Compound & Symmetry & System & Method & Remark & Result & measured \\
\hline
Ca$_{3}$N$_{2}$ & P-3m1, #164 & - & LDA+SOC & - & calculated min. direct gap 2.088 eV & Ca3N2 (α, anti-bixbyite, Ia-3): band gap = 1.55 eV \\
ordered Si$_{0.5}$Ge$_{0.5}$ & Fmmm, #69 & P = 3 GPa & M06-SX & - & volume 21 A^3/atom & - \\
GaAl2B2N5 & Cm & - & r2SCAN+D3(BJ)-ATM & without LO-TO splitting & highest-frequency Γ mode without LO–TO splitting 1014 1/cm & - \\
BeCd$_{2}$Zn$_{2}$Te$_{5}$ & R3m, #160 & - & r²SCAN & without LO-TO splitting & highest-frequency Γ mode without LO–TO splitting 467 1/cm & - \\
ZnPdNiIn & F-43m, #216 & - & r²SCAN & - & mass per unit volume 9.770 g/cc; average nearest-neighbour interatomic distance 2.671 angstrom; a-axis lattice constant 6.169 angstrom; ⟨d$_{NN}$⟩ (Zn site, 8-fold coordination) 2.671 angstrom & - \\
ordered GaP$_{0.6}$As$_{0.4}$ & Cm, #8 & P = 3 GPa & MACE-MPA-0 (machine-learned potential) & - & volume 21 A^3/atom & - \\
TiMoC & Pmn2$_{1}$, #31 & - & PET-OMAD-S (machine-learned potential) & - & bulk modulus K 222 GPa & - \\
CuInGeO$_{4}$ & I-4, #82 & - & PBEsol & - & mass per unit volume 5.146 g/cc; average nearest-neighbour interatomic distance 1.859 angstrom; a-axis lattice constant 5.131 angstrom; ⟨d$_{NN}$⟩ (Cu site, 4-fold coordination) 2.054 angstrom & - \\
NiCo2Pt & P4/mmm & - & r²SCAN & - & min. optical phonon freq. at Γ (imag. as negative) 130.9 1/cm & - \\
MgSn$_{2}$As$_{2}$ & C2/m, #12 & - & HSE06 & - & DOS within ~0.4 eV of E$_{F}$ 0.231 states/eV per atom & - \\
CsRhSe2 & P-3m1 & - & PET-OMat-S (machine-learned potential) & - & min. optical phonon freq. at Γ (imag. as negative) 50.25 1/cm; mean phonon thermal conductivity κ$_{ph}$ at a temperature of 300 K 4.317 W m⁻¹ K⁻¹; lattice thermal conductivity perpendicular to the c axis at 300 K 5.562 W m⁻¹ K⁻¹; κ$_{ph}$ ∥ c at 300 K 1.827 W m⁻¹ K⁻¹; average lattice thermal conductivity of the isotopically pure crystal at 300 K 4.386 W m⁻¹ K⁻¹ & - \\
In$_{3}$PSb$_{2}$ & P3m1, #156 & - & HSE06 & - & enthalpy of formation -0.2 eV per atom & - \\
Zr4CN3 & P-3m1 & - & PET-OMat-S (machine-learned potential) & - & bulk modulus K 227 GPa & - \\
NaAgC$_{2}$ & P4/mmm, #123 & - & PET-MAD-S 1.6 (machine-learned potential) & - & min. optical phonon freq. at Γ (imag. as negative) 119.8 1/cm & - \\
TaGa & Cmcm, #63 & - & HSE12 & - & volume 16 A^3/atom & - \\
ordered Ni$_{2}$Sn$_{0.5}$Si$_{0.5}$O$_{4}$ & F-43m, #216 & P = 8 GPa & r²SCAN & - & net magnetic moment μ 0.6 Bohr magnetons per atom & - \\
ordered Hg$_{0.75}$Zn$_{0.25}$Se$_{0.25}$Te$_{0.75}$ & Pmm2, #25 & - & SOGGA & - & enthalpy of formation -0.2 eV per atom & - \\
ZrPt$_{3}$S$_{8}$ & P-3m1, #164 & - & rev-vdW-DF2 & - & volume 20 A^3/atom & - \\
CsIF$_{6}$ & R-3, #148 & - & r2SCAN+D3(BJ)-ATM & - & volume 19 A^3/atom & - \\
K$_{3}$Cu$_{3}$P$_{2}$ & R-3m, #166 & P = 4 GPa & r²SCAN & - & min. optical phonon freq. at Γ (imag. as negative) 100.2 1/cm & - \\
La3Tl3S3TeSe2 & Cm & - & r2SCAN+SOC & - & electron effective mass m* 0.95 m_0 & - \\
ceria (CeO2) & Fm-3m & +1% biaxial strain in the (111) plane & HSE06 & - & calculated min. direct gap 3.728 eV; E$_{strained}$ − E$_{unstrained}$ 1.786 meV/atom; mean biaxial stress (tension positive) 2.326 GPa & unstrained CeO2 (cubic fluorite, Fm-3m): smallest direct gap = 3.27 eV (powder, UV-vis absorption) \\
Hf3ZrSe5Te3 & P3m1 & - & r2SCAN+rVV10 & - & enthalpy of formation -1.3 eV per atom & - \\
WF$_{3}$ & C2/m, #12 & - & rVV10 & - & min. optical phonon freq. at Γ (imag. as negative) 174.7 1/cm & - \\
Sr$_{2}$AgSb & R-3m, #166 & - & mBJ & - & electron effective mass m* 0.18 m_0 & - \\
NiAs-type NbS & P63/mmc & - & r²SCAN & - & a-axis lattice constant 3.296 angstrom; c-axis lattice parameter 6.633 angstrom; mass per unit volume 6.652 g/cc; average nearest-neighbour interatomic distance 2.524 angstrom; average bond length from Nb to its 6 closest atoms 2.524 angstrom & a = 3.32, c = 6.46 Å (NiAs type, 298 K) \\
AuIn5S4Se4 & P-42m & on the lattice of AgIn5S4Se4 & DD-r2SCANH & - & calculated bandgap energy 1.1 eV & - \\
BeAg₂TiS₄ & I4̄2m, no. 121 & -3% uniaxial strain along [100], other dimensions held & r2SCAN+rVV10 & - & E$_{strained}$ − E$_{unstrained}$ 5.250 meV/atom; uniaxial normal stress (compression negative) -2.829 GPa & - \\
Ga3AlAs2Sb2 & Pmm2 & - & r²SCAN & doubtful & electron effective mass m* 0.14 m_0 & - \\
ordered Sc$_{0.875}$Al$_{0.125}$N & I4/mmm, #139 & - & PBEsol & without LO-TO splitting & highest-frequency Γ mode without LO–TO splitting 657 1/cm & - \\
Si$_{5}$C$_{3}$Ge$_{2}$ & I-4m2, #119 & +1.6% (001) biaxial strain, out-of-plane dimension fixed & r²SCAN & - & min. optical phonon freq. at Γ (imag. as negative) 91.49 1/cm & - \\
CdYZn$_{4}$ & P6/mmm, #191 & - & HSE06 & - & calculated bandgap energy 0.0 eV & - \\